First-principles data

| Formula | Symmetry | System | Functional | Remark | Result | observed |
|---|---|---|---|---|---|---|
| CuPt-ordered InGaAs2 | R3m | neutral In vacancy, 28-atom cell | DFT-LDA | doubtful | total magnetization of the cell 0.167 μ_B; maximum site-projected spin moment 0.060 μ_B | - |
| Ti4Al3Si5 | Cm, monoclinic | - | GGA-PBEsol | - | atomic volume 14.6 Å3/atom | - |
| W3MoSi8 | Cmmm | - | GGA-PBE | - | electronic DOS in a window of about ±0.4 eV centered on the Fermi energy 0.134 states/eV per atom | - |
| ordered Ge0.25Si0.75 | R3m, rhombohedral | - | GGA-PBEsol | - | unit cell dimension a 3.888 Å; c-axis length 19.04 Å; crystallographic density D_x 3.136 g/cm3; nearest-neighbor distance averaged over all atoms 2.366 Å; shortest distance between non-H atoms 2.352 Å | - |
| hcp Ag | P63/mmc, hexagonal | (0001)-oriented surface, slab thickness = 11.8 Å | r2SCAN+D3(BJ) | - | work function 4.48 eV | Ag (Fm-3m): work function = 4.26 eV (pure bulk) |
| orthorhombic ZnSb | Pbca | (001) surface, 12.1 Å film | HSE06@PBE | - | E_vac − E_VBM 4.82 eV | - |
| ordered W0.5Mo0.5Te2 | Cm, monoclinic | 2D slab, number of layers: 1 | PBE+D3(BJ) | - | computed smallest valence-to-conduction band gap at the same k-point 1.161 eV | - |
| PbGe | F-43m, cubic | (110)-oriented surface, slab thickness = 4.5 Å | PET-OMAD-S (machine-learned potential) | - | specific surface energy 0.52 J/m² | - |
| Na4HgP2 | R-3m, rhombohedral | As_P, substituted fraction x = 1/8 | WC | - | computed largest spacing between adjacent energy levels near the Fermi level 0.828 eV; computed energy gap between occupied and unoccupied states 0.828 eV | - |
| MnTiI6 | R3, rhombohedral | 2D slab, layer count 2 | GGA-PBE | - | computed electronic band gap 0.38 eV | - |
| GaAl2P3 | P3m1, trigonal | (11-20)-oriented surface, slab thickness = 3.9 Å | GGA-PBEsol | - | EA 3.85 eV | - |
| Si2N2O | Cmc21, orthorhombic | - | DFT-LDA | doubtful: it includes the strain energy of another functional's geometry | E_form -1.91 eV atom⁻¹ | formation enthalpy = -888 kJ/mol (powder, 298.15 K, Knudsen-cell mass spectrometry) |